Calculations on Ti2P2As3I3 [Cm, #8] (+3% uniaxial strain along [010]) with PBE+D3(BJ) yield an average DOS within approximately ±0.2 eV of the Fermi level of 0.497 states/eV per atom, a strain energy per atom of 3.796 meV/atom and a uniaxial stress (+ tensile, − compressive) of 1.503 GPa.

Calculations on WNbS2Se2 [P-6m2, #187] with PBE+D3(BJ) yield a cell volume per atom of 19 Å^3/atom.

With DFT (PBE), we obtain for GaNiY [Pnma, #62] a cell volume per atom of 18 Å^3/atom.

With DFT (PBE), we obtain for AsAlN2 [P3m1] (remark: doubtful: the cell is unstable against strain in DFT) an elastic constant C11 of 244.8 GPa, an elastic constant C12 of 107.5 GPa, an elastic constant C13 of 11.85 GPa, an elastic constant C33 of 22.15 GPa and an elastic constant C44 of -11.09 GPa.

With DFT (PBEsol), we obtain for W2ZnCdO8 [P2, #3] (at 5 GPa) a unit-cell parameter a of 4.787 angstrom, a b-axis lattice constant of 5.756 angstrom, a length of lattice vector c of 4.968 angstrom, a crystallographic density Dx of 8.171 g/cm3, a ⟨dNN⟩ of 1.886 angstrom and a shortest Zn–neighbor distance in the first coordination shell of 2.032 angstrom.

Calculations on Cu4CsAs3 [P4/mmm, #123] with r2SCAN meta-GGA yield a cell volume per atom of 21 Å^3/atom.

With DFT-LDA, we obtain for Sn3GeO4 [P21] a cell volume per atom of 17 Å^3/atom.

Calculations on Sc2Lu2Si3 [P-6m2, #187] (at 4 GPa) with DFT (PBEsol) yield a cell volume per atom of 23 Å^3/atom.

In the lab, BN (P63mc) shows a formation enthalpy of -263.2 kJ/mol (powder, 298.15 K, fluorine bomb calorimetry). With r2SCAN meta-GGA, we obtain for wurtzite BN a formation energy per atom of -1.3 eV/atom.

With r2SCAN+SOC, we obtain for SnSb [P6/mmm] an average DOS within approximately ±0.2 eV of the Fermi level of 0.492 states/eV per atom and an average electron speed at the Fermi level of 13.73 10⁵ m/s.

Calculations on In4NPAs2 [R3m, #160] with PET-OMat-S (machine-learned potential) (remark: without LO-TO splitting) yield a highest optical phonon frequency at Γ of 467 cm⁻¹.

Calculations on Ti2HfN3 [P-3m1, #164] with vdW-DF-cx yield a calculated E_gap of 0.0 eV.

Calculations on Hf5CN4 [I4/mmm, #139] (-4.5% uniaxial strain along [110], other dimensions held) with DFT (PBE) yield an average DOS within approximately ±0.2 eV of the Fermi level of 0.261 states/eV per atom, a strain energy per atom of 52.86 meV/atom and a uniaxial stress (+ tensile, − compressive) of -34.68 GPa.

With GFN1-xTB (tight binding), we obtain for SnSiGe2 [P3m1] (at 1.5 GPa) a cell volume per atom of 25 Å^3/atom.

Calculations on Ga2Al2P3As [Pm, #6] (at 1 GPa) with DFT (PBEsol) yield a calculated E_gap of 1.1 eV.

Calculations on TaRuBa2O6 [Fm-3m, #225] with DFT (PBE) yield a magnetization M of 0.1 μB per atom.